C2N2Se2 in P212121 by r2SCAN+rVV10 → volume per atom 20 Å³/atom; vs experimental value: volume = 21.17 Å³/atom (125 K, diffraction)
Os₂Si in Cmcm by r2SCAN → volume per atom 13 Å³/atom
CoNiCu3 in R-3m by r2SCAN → volume per atom 11 Å³/atom
Sc₅C₃As in Cmcm by r2SCAN → volume per atom 16 Å³/atom
Y7Ge in P63/mmc by r2SCAN → volume per atom 32 Å³/atom
NpPd₂Sb in P2₁/m by r2SCAN+rVV10 → volume per atom 20 Å³/atom
ZnSnSiO₅ in Pnna by r2SCAN+rVV10 → volume per atom 13 Å³/atom
calcium hexaboride (CaB₆) in Pm3̄m by r2SCAN → volume per atom 10 Å³/atom; vs experimental value: volume = 10.17 Å³/atom (diffraction)
CsRuClO₆ in P1̄ by r2SCAN → volume per atom 20 Å³/atom
V2P in Amm2 by r2SCAN → volume per atom 13 Å³/atom
Cu₅Si₃ in Cmcm by r2SCAN → volume per atom 13 Å³/atom
Cu2Hg2O5 in P-1 by r2SCAN+rVV10 → volume per atom 14 Å³/atom
CaZnSnN₂ in P2₁/m by r2SCAN → volume per atom 15 Å³/atom
BiGaO3 in P31 by r2SCAN → volume per atom 13 Å³/atom
Ni₂WAl in P1̄ by r2SCAN → volume per atom 13 Å³/atom
BaMn3FeF11 in R3 by r2SCAN → volume per atom 14 Å³/atom
Rb₃AsTeS₃ in Pnma by HSE06 → volume per atom 37 Å³/atom
HgMn₂UO₆ in R3 by r2SCAN+U+rVV10 → volume per atom 13 Å³/atom
Au2ZrTiO5 in P-1 by r2SCAN+U → volume per atom 14 Å³/atom
HfGeAs₂ in P4/nmm by r2SCAN+rVV10 → volume per atom 20 Å³/atom
BaLaFe3O7 in Cmm2 by r2SCAN+U → volume per atom 15 Å³/atom
AlWO₅ in Pmm2 by r2SCAN+rVV10 → volume per atom 12 Å³/atom
WB6 in P-1 by r2SCAN → volume per atom 8 Å³/atom
Mn3O2S in C2/m by r2SCAN → volume per atom 15 Å³/atom
NbCo₂ in I4/mmm by r2SCAN+rVV10 → volume per atom 13 Å³/atom; vs experimental value: NbCo2 (Fd-3m): volume = 12.95 Å³/atom (diffraction)
chromium antimonate (CrSbO₄) in Pna2₁ by r2SCAN+U → volume per atom 11 Å³/atom
MnMoF₅ in C2/c by r2SCAN+U → volume per atom 15 Å³/atom
Li₇SbTe₂ in Imm2 by r2SCAN → volume per atom 21 Å³/atom
LiCuPO4 in Pnma by HSE06 → volume per atom 10 Å³/atom
CaIr₂O₅ in P1̄ by r2SCAN → volume per atom 13 Å³/atom
V₂AsO₆ in C2 by r2SCAN+U → volume per atom 10 Å³/atom
YHfSnN₃ in P4/nmm by r2SCAN+rVV10 → volume per atom 14 Å³/atom